Calculated properties

DFT-LDA predicts that cristobalite-type germanium dioxide (space group P4$_{1}$2$_{1}$2) (uniaxial strain ∥ [110]: -1.6%) has a calculated smallest direct gap of 3.638 eV. As measured, unstrained GeO2 (rutile, P42/mnm) has a band gap of 4.68 eV.
Stillinger-Weber (force field) gives ordered Hg$_{0.2}$Cd$_{0.8}$S (space group I$\bar{4}$) an elastic constant C44 of 42.90 GPa, a Poisson's ratio (Hill average) of 0.249, a longitudinal speed of sound in a polycrystal of 4.566 km/s, a transverse speed of sound in a polycrystal of 2.640 km/s and an elastic Debye temperature of 298.8 K.
DFT (PBEsol) predicts that the Ti-Ni-Zn compound TiNi$_{2}$Zn (space group P4/mmm) has a bulk modulus of 170 GPa.
r2SCAN meta-GGA gives Ti$_{3}$Nb$_{2}$C$_{4}$ (titanium niobium carbide) (space group C2/m) (biaxially strained by -3.6% in the (010) plane) a longest distance from Nb to its first shell of neighbours of 2.157 Å and a strain normal to the (010) plane of 2.041 %.
BEEF-vdW predicts that Al$_{3}$P$_{2}$As (space group C2/c) has a density of states within about 0.4 eV of the Fermi level of 0.341 states/eV per atom and an energy relative to the Immm order of 1.997 meV/atom.
r2SCAN meta-GGA predicts that the Ni-Pd-Zn compound NiPdZn$_{10}$ (space group Imm2) (uniaxial strain ∥ [010]: +1.5%) has a calculated band gap of 0.00 eV.
r2SCAN meta-GGA gives Cu$_{2}$Na$_{4}$I$_{5}$Cl (space group C2/m) a formation energy of -1.14 eV/atom.
PET-MAD-S 1.6+D3(BJ) (machine-learned potential) gives Cs2AgBiCl6 (space group P4/mmm) (P4/mmm order with 67% unlike pairs) a volume of 31.4 Å³/atom. In the lab, Cs2AgBiCl6 (Fm-3m) shows a volume of 31.43 Å³/atom (293 K, diffraction).